DFT results

Q: What does SCAN give for Hf3ZrN4 in C2/m (+3% uniaxial strain along [010])?
A: The calculated bandgap energy is 0.00 eV.

Task: estimate the PBE result for Si3CGe2 in Imm2 ([010] axis strained uniaxially by +1%).
Answer: calculated bandgap energy 0.00 eV

Q: What does rev-vdW-DF2 give for cubic SrTiO3 in Pm-3m (at 20 GPa)?
A: The calculated bandgap energy is 1.94 eV.
As measured, SrTiO3 (Pm-3m) at ambient pressure has a band gap of 3.2 eV (powder, photoelectrochemical photocurrent spectrum).

Task: estimate the PBEsol result for In2BiBr in Imm2 (ε_biax = +1.5% in the (001) plane).
Answer: calculated bandgap energy 0.00 eV

Q: What does HSE06@PBE give for HgPNI2 in Amm2?
A: The calculated bandgap energy is 1.91 eV.

Q: What does LDA give for Hg3S2Se in P3m1 (under 4 GPa pressure)?
A: The calculated bandgap energy is 0.00 eV.

Q: What does HSEsol give for GaS in P63/mmc?
A: The calculated bandgap energy is 0.00 eV.
Experimentally, GaS (phase not stated) has a band gap of 2.53 eV (single crystal, 298 K, indirect).

Q: What does rSCAN give for a 2D slab of AgBiPCl?
A: The calculated bandgap energy is 0.64 eV.